Calculated properties

bismoclite (BiOCl) was studied in r²SCAN+rVV10, harmonic (remark: without LO-TO splitting), where its top zone-centre optical mode equals 487 1/cm. BiMnO3 (space group C2/c) was studied in rVV10 (remark: without LO-TO splitting), where its top zone-centre optical mode equals 506 1/cm. Measurements on it find a highest zone-centre phonon of 628 cm⁻¹ (monoclinic distorted perovskite, single crystal, 10 K, infrared reflectivity). CoSb3 (space group Im-3) was studied in RPBE (remark: without LO-TO splitting), where its top zone-centre optical mode equals 249 1/cm. In the lab, it shows a highest zone-centre phonon of 275 cm⁻¹ (skutterudite, highest infrared-active F_u mode, far-infrared spectroscopy). Within PET-OMat, harmonic, on a structure that the potential relaxed and DFT didn't, zincblende BP (remark: without LO-TO splitting) is found to have a top zone-centre optical mode of 799 1/cm. Experiment gives it a highest zone-centre phonon of 794 cm⁻¹ (zinc blende, 300 K, Raman scattering). naquite (FeSi) was studied in RPBE (remark: without LO-TO splitting), where its top zone-centre optical mode equals 456 1/cm. Experiment gives it a highest zone-centre phonon of 436 cm⁻¹ (cubic B20, Raman scattering). Within HSEsol, NaCl-type NaI (remark: without LO-TO splitting) is found to have a top zone-centre optical mode of 117 1/cm. Measurements on NaI (Fm-3m) find a highest zone-centre phonon of 115 cm⁻¹ (film, far-infrared transmission). rocksalt MgS (space group Fm-3m) was studied in DFT-LDA (remark: without LO-TO splitting), where its top zone-centre optical mode equals 252 1/cm. As measured, it has a highest zone-centre phonon of 240 cm⁻¹ (infrared spectroscopy). Within B3LYP, InTe (space group Fm-3m) (remark: without LO-TO splitting) is found to have a top zone-centre optical mode of 56 1/cm. monoclinic CuO (space group C2/c) was studied in LAK (remark: without LO-TO splitting), where its top zone-centre optical mode equals 626 1/cm. In experiments on it, the highest zone-centre phonon is 625 cm⁻¹ (monoclinic (tenorite), powder, 300 K, Raman spectroscopy). Within optB88-vdW, MgO (space group Fm-3m) (remark: without LO-TO splitting) is found to have a top zone-centre optical mode of 382 1/cm. As measured, MgO (Fm-3m) has a highest zone-centre phonon of 396.5 cm⁻¹ (rocksalt, single crystal, 295 K, infrared reflectance). rock-salt CaSe (space group Fm-3m) was studied in DFT (PBE) (remark: without LO-TO splitting), where its top zone-centre optical mode equals 169 1/cm. When CaSe (Fm-3m) is measured, the highest zone-centre phonon is 168 cm⁻¹ (single crystal, infrared reflection). Within RPBE, galena (PbS) (remark: negative for an imaginary frequency, so the structure is unstable in this method; without LO-TO splitting) is found to have a top zone-centre optical mode of -27 1/cm. Experimentally, it has a highest zone-centre phonon of 65 cm⁻¹ (at 300 K). Within revTPSS, xenotime YPO4 (space group I41/amd) (remark: without LO-TO splitting) is found to have a top zone-centre optical mode of 1035 1/cm. When it is measured, the highest zone-centre phonon is 1058 cm⁻¹ (Raman). carobbiite (KF) was studied in HSEsol (remark: without LO-TO splitting), where its top zone-centre optical mode equals 187 1/cm. In experiments on KF (Fm-3m), the highest zone-centre phonon is 185.8 cm⁻¹. Within r²SCAN+rVV10, rock-salt LiCl (space group Fm-3m) (remark: without LO-TO splitting) is found to have a top zone-centre optical mode of 208 1/cm. Measurements on LiCl (Fm-3m) find a highest zone-centre phonon of 201 cm⁻¹ (film, far-infrared transmission). pyrochlore La2Hf2O7 (space group Fd-3m) was studied in revTPSS (remark: without LO-TO splitting), where its top zone-centre optical mode equals 750 1/cm. When it is measured, the highest zone-centre phonon is 755 cm⁻¹ (pyrochlore, powder, highest Raman-active mode, F2g, Raman spectroscopy).